Experimentally, GeS (orthorhombic (GeS-type, Pnma)) has an ionisation energy of 5.7 eV (photoemission). rev-vdW-DF2 predicts that an atomically thin sheet of hexagonal GeS (P6₃mc) (number of layers: 2) (remark: doubtful) has an ionization potential of 6.39 eV. HISS gives monoclinic Bi₂Te₂Se (010) (P2₁/m) (slab thickness = 8.7 Å) an ionization potential of 5.96 eV. HSE12 predicts that trigonal CsKNa₂Te₂ (101̄0) (P3̄m1) (slab thickness = 4.6 Å) has an ionization potential of 3.61 eV. HSEsol predicts that orthorhombic BaPdS₂ (110) (Cmcm) (slab thickness = 5.7 Å) has an ionization potential of 4.22 eV. HSE06 predicts that rhombohedral KHS (112̄0) (R3m) (slab thickness = 7.4 Å) has an ionization potential of 5.43 eV. PBEsol+D3 predicts that a sheet of SnAs (R3m) (3 layers) has an ionization potential of 4.66 eV. HSE06+D3 gives a sheet of BiSb5SeTe8 (Cm) (1 layer) (remark: doubtful) an ionization potential of 5.22 eV. r²SCAN+rVV10 predicts that a sheet of NiCl2 (P63mc) (1 layer) has an ionization potential of 7.26 eV. PBEsol predicts that the (110) surface of SrGeF6 (Fm-3m) (14.9 Å film) has an ionization potential of 7.92 eV. PBEsol+D3(BJ) gives the (100) surface of Pb2AuI7 (P-1) (4.3 Å film) an ionization potential of 5.72 eV. PBEsol gives orthorhombic Pb₂CdS₃ (100) (Imm2) (slab thickness = 4.2 Å) an ionization potential of 5.12 eV. r²SCAN+D3(BJ)-ATM gives an atomically thin sheet of trigonal Ac₂SiBr₂ (P3̄m1) (number of layers: 3) an ionization potential of 4.74 eV. vdW-DF2 predicts that the (010) surface of Ga2AlPAs2 (Imm2) (4.0 Å film) has an ionization potential of 5.41 eV. HSE06 gives the (100) surface of Fr5HF4 (I4/m) (9.7 Å film) an ionization potential of 3.50 eV. TASK gives an atomically thin sheet of orthorhombic NaSnBr₃ (Cmc2₁) (number of layers: 2) an ionization potential of 6.62 eV. HSE06 predicts that monoclinic Pb₄SnSe₂Te₃ (010) (C2/m) (slab thickness = 8.9 Å) has an ionization potential of 4.95 eV. r2SCAN gives monoclinic ordered SrS₀.₂₅Se₀.₇₅ (110) (P2/c) (slab thickness = 11.0 Å) an ionization potential of 4.87 eV. vdW-DF2 predicts that the (010) surface of CuCdAlS3 (Cm) (3.8 Å film) has an ionization potential of 5.46 eV. r²SCAN+rVV10 predicts that rhombohedral MgY₂CoO₆ (112̄0) (R3̄) (slab thickness = 8.1 Å) has an ionization potential of 6.13 eV. HSE06 predicts that monoclinic Ag₂CdSiSeTe₃ (010) (Cm) (slab thickness = 13.1 Å) has an ionization potential of 5.72 eV. vdW-DF gives rhombohedral CdInPSe (112̄0) (R3m) (slab thickness = 8.4 Å) an ionization potential of 5.58 eV. PBEsol predicts that tetragonal MgCu₂SiS₄ (100) (I4̄2m) (slab thickness = 5.4 Å) has an ionization potential of 5.46 eV. HSE06 gives monoclinic Ba₃Si₂As₄ (001) (C2/c) (slab thickness = 6.5 Å) an ionization potential of 3.97 eV. HSE06 predicts that the (110) surface of BaSiF6 (Fm-3m) (12.1 Å film) has an ionization potential of 9.07 eV.